{"compound": "gallium(III) antimonide", "method": "PET-OMat-S (machine-learned potential)", "Vickers hardness H_V from an empirical formula [GPa]": 4.578, "polycrystalline longitudinal elastic wave velocity v_l [km s⁻¹]": 4.032, "transverse sound velocity v_t of the polycrystalline aggregate [km s⁻¹]": 2.393, "θ_D from the mean sound velocity [K]": 253.8, "experiment": "Knoop hardness = 450 kgf/mm², or 4.41 GPa (25 g load, orientation-dependent), longitudinal speed of sound = 4.26 km/s (298 K), transverse speed of sound = 2.52 km/s, Debye temperature = 266 K (referred to 0 K)"}
{"compound": "Mo1 N3 Ta1 W1", "space_group": "P-6m2", "method": "PET-OMAD-S (machine-learned potential)", "elastic constant C44 [GPa]": 119.9}
{"compound": "O3-NaCoO2", "space_group": "R-3m", "method": "GW (G₀W₀@PBEsol)", "calculated E_gap [eV]": 1.7}
{"compound": "rock-salt indium mononitride", "system": "using the ScN cell parameters", "method": "PBE", "Hill shear modulus [GPa]": 142.9, "VRH Young's modulus [GPa]": 368.9, "elastic constant C11 [GPa]": 502.8, "elastic constant C12 [GPa]": 189.9, "elastic constant C44 [GPa]": 134.5}
{"compound": "Co3 Ni1 Si4", "space_group": "R3", "system": "ε_[0001] = +1.2%, uniaxial", "method": "AM05", "density of states within about 0.2 eV of the Fermi energy [states/eV per atom]": 0.399, "ΔE vs. the undeformed cell [meV per atom]": 1.494, "uniaxial stress (tension positive) [GPa]": 3.788}
{"compound": "CCTO (calcium copper titanium oxide)", "method": "WC", "remark": "doubtful: it includes the strain energy of another functional's geometry", "formation energy per atom [eV per atom]": -2.5}
{"compound": "Li2 O6 Te1 Zr1", "space_group": "R3", "system": "+1.6% equibiaxial strain in (0001), other strain components zero", "method": "PBE", "ε_s": 27}
{"compound": "Cr1 Ga2 Mn1", "space_group": "Fm-3m", "method": "PBE", "formation energy per atom [eV per atom]": 0.0}
{"compound": "kagome LuMn6Sn6", "space_group": "P6/mmm", "system": "ε_biax = +1% in the (0001) plane", "method": "PBE", "cell volume per atom [Å³ per atom]": 18}
{"compound": "La1 Nb1 O6 Sr2", "space_group": "Pmm2", "system": "ε_biax = +3% in the (001) plane", "method": "TPSS", "calculated E_gap [eV]": 2.5}
{"compound": "Co1 Ni1 Ru1 Si6", "space_group": "P3m1", "method": "PET-OMat-S (machine-learned potential)", "formation energy per atom [eV per atom]": -0.4}
{"compound": "HfTaC2", "space_group": "P4/mmm", "method": "rev-vdW-DF2", "elastic constant C13 [GPa]": 119.2, "elastic constant C33 [GPa]": 655.2, "elastic constant C44 [GPa]": 196.9, "ν_VRH": 0.201, "polycrystalline longitudinal elastic wave velocity v_l [km s⁻¹]": 6.544, "transverse sound velocity v_t of the polycrystalline aggregate [km s⁻¹]": 4.002}
{"compound": "Mg2 O6 Si1 Sn1", "space_group": "R3", "system": "ε_[0001] = +3%, uniaxial", "method": "r2SCAN", "remark": "doubtful", "hole effective mass m_h* harmonically averaged over directions [m0]": 2.041}
{"compound": "Ga2PSb", "space_group": "R3m", "system": "at 8 GPa", "method": "HSE03", "calculated E_gap [eV]": 0.3}
{"compound": "ZrPCl", "space_group": "P3m1", "method": "LDA", "cell volume per atom [Å³ per atom]": 22}
{"compound": "MgGePb2N4", "space_group": "Aem2", "method": "PBEsol", "cell volume per atom [Å³ per atom]": 15}
{"compound": "B2 rhodium aluminide", "system": "at p = 7.5 GPa", "method": "PBE", "cell volume per atom [Å³ per atom]": 13}
{"compound": "Ge2Si", "space_group": "C2/m", "method": "PBE", "remark": "without LO-TO splitting", "top zone-centre optical mode [cm⁻¹]": 450}
{"compound": "Fe1 O3 Tl1", "space_group": "R-3c", "system": "spin-unpolarized", "method": "rVV10", "remark": "doubtful: it includes the strain energy of another functional's geometry", "ΔE relative to the FM-initialized calculation [meV per Fe atom]": 382.9}
{"compound": "S3 Sn1 Te1 Ti1", "space_group": "P3m1", "method": "LAK", "remark": "doubtful", "density of states within about 0.2 eV of the Fermi energy [states/eV per atom]": 0.144}
{"compound": "gallium sesquiselenide", "space_group": "P6122", "system": "at p = 6 GPa", "method": "HSE06@PBE", "calculated minimum direct band gap [eV]": 2.099, "experiment": "Ga2Se3 (α, sphalerite, F-43m) at ambient pressure: smallest direct gap = 2.1 eV"}
{"compound": "PdIn4", "space_group": "C2/m", "method": "PBEsol", "average distance from the Pd site to its 6 nearest neighbors [Å]": 2.744}
{"compound": "Ga1 In2 Te4 Tl1", "space_group": "I222", "system": "ε_biax = -1.2% in the (100) plane", "method": "PBEsol", "unit-cell edge length a [Å]": 6.949, "unit-cell parameter b [Å]": 8.190, "unit-cell edge length c [Å]": 8.222, "mass per unit volume [g/cm3]": 7.197, "avg. NN distance r_NN [Å]": 2.874, "shortest center-to-vertex distance in the In coordination polyhedron [Å]": 2.809}
{"compound": "K1 La1 O6 Ti2", "space_group": "Amm2", "system": "ε_biax = +0.5% in the (001) plane", "method": "PBEsol", "remark": "without LO-TO splitting", "top zone-centre optical mode [cm⁻¹]": 720}
{"compound": "cubic perovskite strontium cobaltate", "space_group": "Pm-3m", "system": "ε_biax = -1% in the (001) plane", "method": "PBEsol", "cell volume per atom [Å³ per atom]": 11, "experiment": "unstrained SrCoO3 (Pm-3m): volume = 11.23 Å³/atom (diffraction)"}
{"compound": "Ga1 In3 Se2 Te2", "space_group": "P3m1", "system": "+1.5% equibiaxial strain in (0001), other strain components zero", "method": "HSE06", "calculated minimum direct band gap [eV]": 0.656}
{"compound": "w-BN", "space_group": "P63mc", "system": "-2.25% biaxial strain in the (0001) plane, other dimensions held", "method": "B3PW91", "calculated minimum direct band gap [eV]": 10.13, "experiment": "BN (hexagonal (layered), P63/mmc): smallest direct gap = 6.42 eV (film, 300 K, photocurrent excitation spectroscopy)"}
{"compound": "B4 V1 Y1", "space_group": "Pbam", "method": "PBE", "formation energy per atom [eV per atom]": -0.7}
{"compound": "Pb4 S3 Sn1 Te2", "space_group": "I4mm", "system": "ε_[110] = -2%, uniaxial", "method": "LDA", "cell volume per atom [Å³ per atom]": 27}
{"compound": "In1 N4 Sc1 Y2", "space_group": "R3m", "system": "ε_biax = -3% in the (0001) plane", "method": "vdW-DF-C09", "conduction-band effective mass [m0]": 0.33}
{"compound": "gallium mononitride", "method": "PBE", "Hill shear modulus [GPa]": 98.40, "VRH Young's modulus [GPa]": 250.4, "elastic constant C11 [GPa]": 327.3, "elastic constant C12 [GPa]": 128.7, "elastic constant C13 [GPa]": 96.29, "elastic constant C33 [GPa]": 354.0, "experiment": "shear modulus = 123 GPa (isotropic average of measured elastic constants), Young's modulus = 287 GPa (wurtzite), C11 = 390 GPa (wurtzite), C12 = 145 GPa (single crystal, 300 K), C13 = 106 GPa (wurtzite), C33 = 398 GPa (wurtzite, single crystal, bulk)"}
{"compound": "luzonite-type Ga0.75In0.25N", "method": "PBEsol", "compression modulus [GPa]": 171}